Crystal	Space group	System	Functional	Remark	Formation enthalpy [eV per atom]	measured
LiInPtSn	F-43m, No. 216	-	WC	-	-0.48	-
InAl3O6	R-3, No. 148	R-3 chemical order, 12% hetero-pairs	MACE-MPA-0 (machine-learned potential)	-	-2.75	-
Ge6SiO8	P6_3mc, No. 186	-	r²SCAN	doubtful: it includes the strain energy of another functional's geometry	-1.56	-
Cs2PtI3F3	Fmm2, No. 42	-	r2SCAN+D3(BJ)+SOC	doubtful: it includes the strain energy of another functional's geometry	-1.70	-
YAsSe2Te2	P-6m2, No. 187	-	PET-OMat-S (machine-learned potential)	doubtful: it includes the strain energy of another functional's geometry	-0.54	-
Hf4Al2CO	P-3m1, No. 164	-	SCAN	doubtful: it includes the strain energy of another functional's geometry	-1.11	-
caesium copper trichloride	P6_3/mmc, No. 194	-	r²SCAN	doubtful: it includes the strain energy of another functional's geometry	-1.36	-
Li2AlGa2As	P3m1, No. 156	-	PET-OMAD-S (machine-learned potential)	-	-0.27	-
MnZnS2	P-3m1, No. 164	-	PBEsol	not the ground state	-0.47	-
trigermanium tetranitride	I-43d, No. 220	-	RPBE	doubtful: it includes the strain energy of another functional's geometry	0.20	Ge3N4 (phase not stated): formation enthalpy -15.1 kcal/mol (298 K)
SrHfSb6	Cm, No. 8	-	r²SCAN	doubtful: it includes the strain energy of another functional's geometry	-0.22	-
Hf2CN	Cm, No. 8	-	PBE	-	-1.45	-
Re4Se5Te3	P3m1	-	LDA	doubtful: it includes the strain energy of another functional's geometry	0.03	-
Cd4SSe2Te	Cm, No. 8	-	PBE	-	-0.58	-
CrFeCo2P2	P-62m, No. 189	-	PBEsol	doubtful: it includes the strain energy of another functional's geometry	-0.63	-
cubic germanium(II) telluride	-	-	PBEsol	-	-0.13	GeTe (R3m): formation enthalpy -49.5 kJ/mol (powder, 298 K)
ZrCrSi2	Immm, No. 71	-	PBE	-	-0.62	-
Sn6C5Ge	P3m1, No. 156	-	r2SCAN+rVV10	-	0.71	-
L12 MnPt3	-	-	PBEsol	-	-0.32	-
WAl2	P6_3/mmc, No. 194	-	PBE	doubtful: it includes the strain energy of another functional's geometry	0.35	-
ScTaInC	P-6m2, No. 187	P-6m2 chemical order, 0% hetero-pairs	RPBE	doubtful: it includes the strain energy of another functional's geometry	-0.49	-
KLaHfTiO6	F-43m, No. 216	-	PBE	doubtful: it includes the strain energy of another functional's geometry	-3.04	-
Lu2Mn3Co4C3	P6/mmm, No. 191	-	PBE	-	-0.11	-
Y2TaNbO8	P2, No. 3	-	PBE	-	-3.25	-
PbSi2	P3m1, No. 156	-	revPBE	doubtful: it includes the strain energy of another functional's geometry	0.27	-
In3AlN4	R3m, No. 160	-	MACE-MPA-0 (machine-learned potential)	-	-0.24	-
Nb3W3Zn4	Amm2, No. 38	-	PET-OMAD-S (machine-learned potential)	-	0.18	-
Li4CuAsF3	P6/mmm	-	PBEsol	-	-1.65	-
aluminum orthotantalate	P-4m2, No. 115	-	revTPSS	doubtful: it includes the strain energy of another functional's geometry	-2.72	-
magnesium metagermanate	R32, No. 155	-	PBE	doubtful: it includes the strain energy of another functional's geometry	-2.04	MgGeO3 (phase not stated): formation enthalpy -1208.3 kJ/mol (298 K)
GaMn	Pm-3m, No. 221	-	SCAN	not the ground state; doubtful: it includes the strain energy of another functional's geometry	-0.07	-
ZrTi2TaSi8	C222, No. 21	-	PET-OMat-S (machine-learned potential)	-	-0.51	-